Calculations on Au₃Co₃InSn in Pmm2, No. 25 with MACE-MPA-0 (machine-learned potential) (remark: without LO-TO splitting) yield a highest Γ-point phonon frequency of 217 1/cm.
With GGA-PBEsol, we obtain for Ca2NiWO6 in Fm-3m (remark: without LO-TO splitting) a highest Γ-point phonon frequency of 887 1/cm.
Calculations on L12 Fe3Pt in Pm-3m (+1% biaxial strain in the (001) plane) with r²SCAN (remark: without LO-TO splitting) yield a highest Γ-point phonon frequency of 290 1/cm.
Calculations on ordered AlP₀.₅As₀.₅ in R3m, No. 160 with GFN1-xTB (tight binding) (remark: without LO-TO splitting) yield a highest Γ-point phonon frequency of 392 1/cm.
Calculations on ordered GeS₀.₂₅Se₀.₇₅ in Imma, No. 74 with SevenNet-l3i5 (machine-learned potential) (remark: without LO-TO splitting) yield a highest Γ-point phonon frequency of 238 1/cm.
Calculations on ReSSe in P6̄m2, No. 187 with PBE+D3(BJ) (remark: without LO-TO splitting) yield a highest Γ-point phonon frequency of 343 1/cm.
Calculations on Ga₁₀MoNb in R3̄, No. 148 with SevenNet-0 (machine-learned potential) (remark: without LO-TO splitting) yield a highest Γ-point phonon frequency of 196 1/cm.
Calculations on ordered EuSe₀.₅Te₀.₅ in P4/mmm, No. 123 with MACE-MPA-0 (machine-learned potential) (remark: without LO-TO splitting) yield a highest Γ-point phonon frequency of 138 1/cm.
With PET-MAD-S 1.6 (machine-learned potential), we obtain for Heusler Cu₂InLu (under an applied pressure of 10 GPa) (remark: without LO-TO splitting) a highest Γ-point phonon frequency of 192 1/cm.
With PET-OMAD-S (machine-learned potential), we obtain for Ga₃NPSb in P3m1, No. 156 (remark: without LO-TO splitting) a highest Γ-point phonon frequency of 543 1/cm.
Calculations on zinc-blende AsGa in F4̄3m, No. 216 (-3% (001) biaxial strain) with GGA-PBEsol (remark: without LO-TO splitting) yield a highest Γ-point phonon frequency of 275 1/cm. As measured, unstrained AsGa (F-43m) has a highest zone-centre phonon of 267.5 cm⁻¹ (zone-centre TO phonon).
With rev-vdW-DF2, we obtain for BAs in P63/mmc (-1.5% biaxial strain in the (0001) plane) (remark: without LO-TO splitting) a highest Γ-point phonon frequency of 861 1/cm. Measurements on unstrained BAs (zinc blende, F-43m) find a highest zone-centre phonon of 698 cm⁻¹ (single crystal, 294 K, Raman spectroscopy).
Calculations on moncheite (PtTe₂) with rev-vdW-DF2 (remark: without LO-TO splitting) yield a highest Γ-point phonon frequency of 165 1/cm.
With GGA-PBEsol, we obtain for Hf₃N₈Si₃ in R3, No. 146 (at the lattice parameters of Hf₃Ge₃N₈) (remark: without LO-TO splitting) a highest Γ-point phonon frequency of 832 1/cm.
With PET-MAD-S 1.6 (machine-learned potential), we obtain for chalcopyrite-type Sb₂SnZn (uniaxially strained by +0.8% along [001]) (remark: without LO-TO splitting) a highest Γ-point phonon frequency of 204 1/cm.
With PET-OMat-S (machine-learned potential), we obtain for GeO₄Ti in Cmmm, No. 65 (remark: without LO-TO splitting) a highest Γ-point phonon frequency of 771 1/cm.